formula & symmetry & case & theory & remark & result & measured \\
\hline
Ta-Ru-Rh-Al compound TaRuRhAl & P4mm & - & GGA-PBEsol & without LO-TO splitting & top optical phonon 340 cm-1 & - \\
face-centered cubic Rh & - & - & GGA-PBE & - & density of states within about 0.4 eV of the Fermi level 1.467 states/eV per atom & - \\
ordered Na0.75Li1.25O & P-43m & - & GGA-PBEsol & - & volume 10.5 Å³/atom & - \\
zinc-blende ZnS & F-43m & +1.5% uniaxial strain along [111] & GGA-PBEsol & - & volume 19.3 Å³/atom & unstrained ZnS (F-43m): volume 19.84 Å³/atom (diffraction) \\